formula & space group & case & method & remark & result & lab value \\
\hline
Y3Si2I & P-3m1, trigonal & (11-20) face, slab thickness = 6.2 Å & PET-OMat-S (machine-learned potential) & - & surface energy 1.05 J/m2 & - \\
ordered CuIn0.5Al0.5O2 & P-3m1, trigonal & (10-10) face, slab thickness = 13.3 Å & PBE+D3(BJ) & doubtful: it includes the strain energy of another functional's geometry & surface energy 0.71 J/m2 & - \\
Ni3Cu & C2/m, monoclinic & - & DFT-PBE & - & density of states within about 0.4 eV of the Fermi level 1.257 states/eV per atom; spin polarisation near the Fermi level -55.70 %; largest spin moment on one atom 0.613 μB & - \\
WAlN2 & P3m1, trigonal & - & DFT (r2SCAN) & - & density of states within about 0.2 eV of the Fermi level 0.648 states/eV per atom; mean Fermi velocity 2.447 10⁵ m/s & - \\
CuAl & R-3m & (11-20) surface, 6.9 Å film & WC & doubtful: it includes the strain energy of another functional's geometry & surface energy 1.46 J/m2 & - \\
cubic Laves phase CaIr2 & - & - & DFT-PBE & - & density of states within about 0.4 eV of the Fermi level 0.888 states/eV per atom & - \\
TiSn2SSe5 & Cm, monoclinic & - & PBE+D3(BJ) & - & density of states within about 0.4 eV of the Fermi level 0.291 states/eV per atom & - \\
β-Mn2V2O7 & C2/m, monoclinic & - & r2SCAN+rVV10 & not the ground state & volume 12.2 Å³/atom & volume = 12.85 Å³/atom (diffraction) \\
Ni5PtSi3 & Amm2, orthorhombic & - & DFT-PBEsol & - & formation energy -0.61 eV/atom & - \\
ordered Hf0.75Zr0.25NbN2 & P-6m2, hexagonal & neutral Hf_Nb center (site 2 of 2), 32-atom host supercell & DFT-PBEsol & - & density of states within about 0.4 eV of the Fermi level 0.353 states/eV per atom & - \\
AlIn2GaAs2Sb2 & Pmm2 & - & DFT-PBEsol & - & formation energy -0.15 eV/atom & - \\
roquesite (CuInS2) & - & (110) face, slab thickness = 7.9 Å & WC & - & surface energy 0.55 J/m2 & - \\
rutile HfO2 & - & - & HSE06@PBE & - & calculated smallest direct gap 5.684 eV & HfO2 (monoclinic, P21/c): smallest direct gap = 5.61 eV (powder, 300 K, diffuse reflectance) \\
ordered NiGe0.5Si0.5 & P2_1/m, monoclinic & - & SevenNet-0 (machine-learned potential) & - & formation energy -0.40 eV/atom & - \\
cubic BaSnO3 & Pm-3m, cubic & In_Sn center, substituted fraction x = 1/8 & DFT-PBEsol & - & lattice constant a 4.151 Å; mean distance from the doped site to its 6 nearest neighbours 2.135 Å; change in volume per atom 1.203 % & - \\
Cu2As & P4/nmm, tetragonal & neutral Cu_i center, 24-atom supercell, Cu-rich conditions & PET-OMat-S (machine-learned potential) & - & formation energy 0.65 eV & - \\